According to HSE06@PBE, SnGeSi4 in Imm2 (-2.25% (001) biaxial strain) (remark: doubtful: the step to a band edge, which was taken from another method's bands, may not hold here) has a calculated smallest direct gap of 0.998 eV. At the PBE+U level, CrPbBO4 in Pnma shows a formation energy of -2.3 eV/atom. At the optB88-vdW level, Ga2AlYN4 in I-4 (uniaxial strain ∥ [001]: +1.6%, transverse dimensions constant) shows a mean electron effective mass of 0.25 m_e. When FeNi (alloy, Fm-3m) is measured, the ordered moment is 2.6 μB (for Fe, neutron diffuse scattering). According to PBEsol, FeNi in P-6m2 has a mean Fermi velocity of 3.447 10⁵ m/s, a spin polarisation near the Fermi level of -48.90 %, a largest spin moment on one atom of 2.457 μB, a Drude plasma energy (mean over directions) of 5.765 eV, a Drude plasma energy (in the basal plane) of 6.003 eV and a Drude plasma energy (along c) of 5.259 eV. According to PBE+D3(BJ), SnPtSe4 in P-3m1 (+0.5% uniaxial strain along [11-20]) has a mean transverse strain of -0.228 %. In the lab, Sb2Se3 (Pnma) shows a volume of 27.09 Å³/atom (diffraction). According to PET-OMat-S+D3(BJ) (machine-learned potential), Sb2Se3 in Pnma has a volume of 26 Å³/atom. At the PBEsol level, V10Sn3Si3 in P-62m shows a volume of 15 Å³/atom. According to PBE, MnNiO2 in I41/amd has a formation energy of -0.9 eV/atom. At the SevenNet-l3i5 (machine-learned potential) level, Al3P2As in P3m1 shows a volume of 22 Å³/atom. According to r2SCAN, AlMn2P2 in Cmmm (remark: doubtful: it includes the strain energy of another functional's geometry) has a formation energy of 0.0 eV/atom. In the lab, unstrained SnO2 (P42/mnm) shows a volume of 11.92 Å³/atom (diffraction). At the LDA level, rutile tin(IV) oxide in P4_2/mnm (+0.5% (001) biaxial strain) shows a volume of 12 Å³/atom. At the HSE06@PBE level, a two-dimensional crystal of W2Se3S (uniaxially strained by +3% along a shortest lattice vector, transverse dimensions unchanged) shows a calculated band gap of 1.9 eV.